Computed values

| Crystal | Symmetry | System | Method | Remark | Result | observed |
|---|---|---|---|---|---|---|
| wurtzite GaAs | P63mc | - | DFT-PBE | - | transverse sound velocity vt of the polycrystalline aggregate 2.731 km/s; ΘD (elastic) 311.2 K | GaAs (F-43m): transverse speed of sound = 3.35 km/s (single crystal, 300 K, piezoelectrically active shear mode); GaAs (zincblende, F-43m): Debye temperature = 344 K (300 K) |
| rhombohedral LiBiO3 | R-3c | - | MACE-MPA-0 (machine-learned potential) | without LO-TO splitting | highest Γ-point phonon frequency 635 1/cm | - |
| monoclinic AlBN2 | Cm | - | HSE06@PBE | - | computed band-gap energy 4.3 eV | - |
| tetragonal Ba3Sn2 | P43212 | +0.5% [001] uniaxial strain | DFT (LDA) | - | computed lowest direct bandgap 0.589 eV | - |
| tetragonal NaGdO2 | I41/amd | biaxially strained by +3% in the (001) plane, cell otherwise fixed | r2SCAN0 | - | total magnetic moment per atom 1.8 μ_B/atom | - |
| CrAsS4 | - | 2D slab, +0.75% equibiaxial in-plane strain | DFT-PBE | not the ground state | IP 5.7 eV | - |
| tetragonal ScPb2NbO6 | P4/mmm | - | DFT-PBEsol | - | formation energy from the elements -2.3 eV/atom | - |
| gray selenium (Se) | - | under biaxial strain of +2.4% in the (0001) plane | PBE+D3(BJ) | doubtful | mean high-frequency relative permittivity 17.50; mean long-wavelength refractive index 4.184 | unstrained Se (trigonal, P3121): electronic permittivity = 12 (along c, far-infrared reflectivity), refractive index = 2.79 (single crystal, at 1060 nm, in the basal plane, 296 K) |
| tetragonal AuAg9In2 | P4/mmm | - | DFT-PBEsol | - | formation energy from the elements -0.1 eV/atom | - |
| hexagonal La2O3 | - | +4.5% [1-100]/[11-20] shear strain | PET-OMAD-S (machine-learned potential) | without LO-TO splitting | highest Γ-point phonon frequency 355 1/cm | unstrained La2O3 (P-3m1): highest zone-centre phonon = 408 cm⁻¹ (single crystal, Raman spectroscopy) |
| monoclinic Ge7Si5 | Cm | - | SevenNet-0 (machine-learned potential) | - | atomic volume 22 Å³/atom | - |
| monoclinic In3Ga2Al3P8 | Cm | under biaxial strain of -1.5% in the (001) plane | DFT-PBEsol | - | directionally averaged hole effective mass (harmonic mean) 0.251 m₀; strain-induced change in total energy 5.064 meV per atom; average in-plane normal stress (+ tensile, − compressive) -2.438 GPa | - |
| MgTi4O8 | R-3m | +1.6% biaxial strain in the (0001) plane | GFN1-xTB (tight binding) | - | density of electronic states g(E) within roughly 0.4 eV on either side of the Fermi level 0.718 states/eV per atom | - |
| cubic ZrO2 | Fm-3m | - | PW91 | - | computed lowest direct bandgap 3.794 eV | ZrO2 (monoclinic, P21/c): smallest direct gap = 5.3 eV (electron energy loss spectroscopy) |
| hexagonal Mo3TlTe3 | P63/m | -0.8% [0001] uniaxial strain | DFT-PBEsol | - | cell parameter a 9.451 Å; c lattice constant 4.525 Å; density 8.303 g/cc; mean nearest-neighbor separation 2.840 Å; distance from tellurium to the closest atom in its first coordination shell 2.811 Å; longest center-to-vertex distance in the Te coordination polyhedron 2.844 Å | unstrained Mo3TlTe3 (P63/m): a = 9.428, c = 4.583 Å |
| YMo4N5 | P4/mmm | - | DFT (LDA) | - | density of electronic states g(E) within roughly 0.2 eV on either side of the Fermi level 0.719 states/eV per atom | - |